TaMo3 [P4/mmm] by MACE-MPA-0 (machine-learned potential) → volume 16 Å³/atom
LaCoInGaBi [#47], superlattice, 1/1 stacking by DFT-HSE06 → volume 24 Å³/atom
MoRuSi [#62] by DFT-HSE06 → volume 14 Å³/atom
TiNbIr₂SiGe [#156], superlattice, 1/1 stacking by DFT-r2SCAN → volume 15 Å³/atom
MnGaB [#12] by DFT-r2SCAN → volume 10 Å³/atom
Y₂SiGe [#12], superlattice, 4/4 stacking by PET-OMAD-S (machine-learned potential) → volume 22 Å³/atom
BaIrS₂ [#63] by PET-MAD-S 1.6 (machine-learned potential) → volume 25 Å³/atom
Sc₂B [#227] by PET-MAD-S 1.6 (machine-learned potential) → volume 20 Å³/atom
Sc2SeSF2 [Pmm2], 3 + 3 superlattice by PET-MAD-S 1.6 (machine-learned potential) → volume 15 Å³/atom
L12 TiPt3 [Pm-3m] by PET-OMAD-S (machine-learned potential) → volume 15 Å³/atom [measured: volume = 14.80 Å³/atom (diffraction)]
Pt₄CoNi [#123], superlattice, 1/1 stacking by DFT-PBEsol → volume 14 Å³/atom
NaLiTa₂O₆ [#146], superlattice, 2/2 stacking by DFT-r2SCAN → volume 11 Å³/atom